DFT results

PET-OMAD-S (machine-learned potential) gives Nb$_5$As$_4$ in I4/m a volume of 18 Å³/atom.

DFT (PBEsol) gives ScMnCo in Imma (remark: not the ground state) a lowest optical phonon at the zone centre (negative if imaginary) of 138.8 cm⁻¹.

r2SCAN meta-GGA predicts that Ba2IrO4 in I4/mmm (+3% uniaxial strain along [100]) has a volume of 16 Å³/atom.

EAM (force field) gives fcc nickel (+2.4% (111) biaxial strain, out-of-plane dimension fixed) an energy relative to the unstrained cell of 15.91 meV/atom and a mean in-plane stress, positive in tension of 9.086 GPa.

DFT (PBE) gives SnSi$_3$C$_2$Ge$_2$ in Cm (+1% uniaxial strain parallel to [100]) a theoretical band gap of 0.0 eV.

DFT (PBE) predicts that ZrMoC2 in R-3m (-3.6% uniaxial strain along [0001], other dimensions held) has a mean distance to the nearest neighbour of 2.210 Å, a shortest distance from Zr to its first shell of neighbours of 2.274 Å and a longest distance from Zr to its first shell of neighbours of 2.274 Å.

PET-OMat-S (machine-learned potential) predicts that V$_2$S$_3$Te in Imm2 (remark: doubtful: it includes the strain energy of another functional's geometry) has a formation energy of -0.7 eV/atom.

DFT (PBE) predicts that iron palladium (FePd) in R$\bar{3}$m has a density of states within about 0.2 eV of the Fermi level of 0.920 states/eV per atom, a mean Fermi velocity of 3.674 10⁵ m/s, a spin polarisation near the Fermi level of -69.31 % and a largest spin moment on one atom of 2.913 μB. As measured, FePd (P4/mmm) has an ordered moment of 2.9 μB (for Fe, neutron diffraction).

DFT (PBEsol) predicts that HfTiSe$_4$ in I4$_1$/amd has a lowest optical phonon at the zone centre (negative if imaginary) of -30.03 cm⁻¹.

DFT (PBEsol) gives sodium arsenide (Na$_3$As) in P6$_3$/mmc a volume of 25 Å³/atom. In the lab, it shows a volume of 25.17 Å³/atom (diffraction).

HSE06@PBE predicts that SrCaZr2O6 in P4/mmm has a theoretical band gap of 5.2 eV.

HSE06 hybrid DFT predicts that SrSnTi2O6 in Amm2 has a theoretical smallest direct gap of 3.092 eV.

r2SCAN meta-GGA gives Ba$_3$Mn$_2$O$_7$ in I4/mmm a net magnetic moment of 0.5 μB/atom.

rev-vdW-DF2 predicts that BaCdAsF in P4/nmm (uniaxial [001] strain of +3%, laterally clamped) has a theoretical smallest direct gap of 0.933 eV.

DFT (PBE) gives Fe2P-type dinickel phosphide (-3.6% uniaxial strain parallel to [0001]) a density of states within about 0.2 eV of the Fermi level of 0.624 states/eV per atom and a uniaxial stress, positive in tension of -4.546 GPa.

DFT-LDA gives CuGeAs in F-43m a bulk modulus of 104 GPa.

DFT (PBEsol) gives Ga$_3$GdO$_6$ in Cm a net magnetic moment of 0.7 μB/atom.

r2SCAN meta-GGA predicts that ZrNbN2 in Pmm2 (on the lattice of TaNbN2) has a theoretical band gap of 0.0 eV.

DFT-LDA gives Ga$_7$N$_3$As$_3$P in R3m a density of states within about 0.4 eV of the Fermi level of 0.106 states/eV per atom.

AM05 gives SrYCoO$_4$ in Cmmm (Amm2-type order, 67% pairs of dissimilar atoms) a net magnetic moment of 0.0 μB/atom.

PET-OMat-S (machine-learned potential) gives Fe$_9$CoPtPd in Pm a lowest optical phonon at the zone centre (negative if imaginary) of 70.79 cm⁻¹.

PET-OMat-S (machine-learned potential) predicts that Co$_2$Cu$_2$InAl in P$\bar{6}$m2 (remark: without LO-TO splitting) has a highest zone-center phonon frequency of 299 cm-1.

DFT-LDA predicts that YScInN$_3$ in P3m1 (uniaxial [0001] strain of -3%, laterally clamped) has a hole mass (harmonic mean over directions) of 0.589 m_e.

PW91 gives tetragonal PbTiO3 in P4mm (+1.6% uniaxial strain along [001]) an energy relative to the unstrained cell of 0.290 meV/atom and a uniaxial stress, positive in tension of 0.485 GPa.